With revPBE, we obtain for OsSb2 (osmium diantimonide) (Pnnm) an a of 6.035 angstrom, a unit-cell parameter b of 6.789 angstrom and a unit-cell parameter c of 3.270 angstrom. When it is measured, a = 5.938, b = 6.696, c = 3.204 Å (298 K, diffraction, on the paper's own axes).
With HSE06, we obtain for berndtite (tin(IV) sulfide) (P-3m1) a computed energy band gap of 2.5 eV. Experiment gives SnS2 (P-3m1) a band gap of 2.31 eV.